Simulation summary

## Mo2VO6 [P4_2/mnm], (001) slab, 12.5 Å film
GGA-PBEsol results
surface energy per unit area: 1.54 J/m^2

## HfTiZnGa [I-4m2], (100) slab, 4.1 Å film
HSE06 results
electronic DOS in a window of about ±0.2 eV centered on the Fermi energy: 1.059 states/eV per atom

## Cd5ZnS3Se3 [R3], neutral vacancy on the cadmium sublattice (VCd) (site 1 of 3), 24-atom cell, from the pure elements
GGA-PBEsol results
remark: doubtful
formation energy E_f: 3.24 eV

## MnTi3C2As2 [P3m1], boron incorporated on the carbon sublattice (BC) (next to 3 Mn and 3 Ti), 1 in 8
r2SCAN+rVV10 results
electronic DOS in a window of about ±0.4 eV centered on the Fermi energy: 0.437 states/eV per atom
spin polarization near EF: -12.94 %
total spin magnetic moment of the cell: 7.751 μB
max. atomic spin moment ms: 2.528 μB

## Y6Sb5Se [C2/m]
SOGGA11 results
electronic DOS in a window of about ±0.4 eV centered on the Fermi energy: 0.220 states/eV per atom

## Pb4SnSe5 [C2/m]
PET-MAD-S 1.6 (machine-learned potential) results
remark: without LO-TO splitting
highest phonon wavenumber at q = 0 (without LO–TO splitting): 131 1/cm
measured: Pb0.8Sn0.2Se (alloy, Fm-3m): highest zone-centre phonon = 49 cm⁻¹ (film, 300 K, infrared reflectance)

## Mg23MnB8N24 [I4mm]
revPBE0 results
computed largest gap near EF: 2.112 eV
computed occupied-unoccupied gap: 2.112 eV
max. atomic spin moment ms: 4.093 μB

## Mg6Pd2Zn [P-3m1], (11-20) slab, 4.6 Å film
r²SCAN results
work function Φ: 3.54 eV

## TiVO4 [C2/m], (001) slab, 6.2 Å film
PBEsol+SOC results
max. atomic spin moment ms: 0.880 μB
magnitude of the largest atomic orbital magnetic moment: 0.010 μB

## Heusler ScCu2Ga [Fm-3m], (110) slab, 4.3 Å film
HISS results
work function Φ: 3.75 eV

## Mg2La8In [C2/m]
GGA-PBEsol results
Debye temperature from elastic wave velocities: 163.8 K

## Nb4Mo3Cr [P4/mmm], (110) surface, 4.5 Å film
SOGGA results
computed band gap: 0.00 eV

## NbRu2In [Fm-3m]
r²SCAN results
atomic volume: 16.0 A^3/atom

## Tl3WO3F3 [R3]
r²SCAN results
onset of the high-absorption region (α ≥ 10/μm): 3.957 eV
R at 589 nm: 13.70 %
n(589 nm): 2.175
imaginary refractive index (589 nm): 0.000
n(193 nm): 2.064
imaginary refractive index (193 nm): 1.085

## MgZn2HgSSe3 [Pm]
HSE06 results
computed band gap: 1.73 eV

## BaCa2Au2 [Cmc2_1], neutral vacancy on the gold sublattice (VAu) (7-fold site), 30-atom cell, from the pure elements
r²SCAN results
formation energy E_f: 1.68 eV

## ZrMo3C2N2 [C2/m]
PET-OMat-S (machine-learned potential) results
enthalpy of formation: -0.42 eV/atom

## NiCu [Pnma], (100) slab, 3.5 Å film
HSEsol results
remark: doubtful
work function Φ: 4.66 eV

## SrRhGa [P4/nmm]
MVS results
electronic DOS in a window of about ±0.2 eV centered on the Fermi energy: 0.224 states/eV per atom

## MgCu2In [Fm-3m], (110) surface, 11.1 Å film
HSE06 results
electronic DOS in a window of about ±0.2 eV centered on the Fermi energy: 0.253 states/eV per atom

## Hf3PtCu2Zn3 [P-62m], (10-10) surface, 17.7 Å film
GAM results
work function Φ: 3.69 eV

## ThFe2Ge2 [I4/mmm]
r²SCAN results
lattice constant a: 4.114 Å
cell parameter along the c axis: 9.763 Å
density: 9.826 g/cm³
average nearest-neighbor distance: 2.502 Å
separation of the closest pair of atoms: 2.330 Å
measured: a = 4.098, c = 10.222 Å (ThCr2Si2 type)

## Li2O [Pnma], (001) surface, 14.6 Å film
GGA-PBEsol results
E_vac − E_VBM: 3.84 eV

## Zn2AlNO2 [Cmc2_1], (100) slab, 14.2 Å film
GGA-PBEsol results
surface energy per unit area: 0.88 J/m^2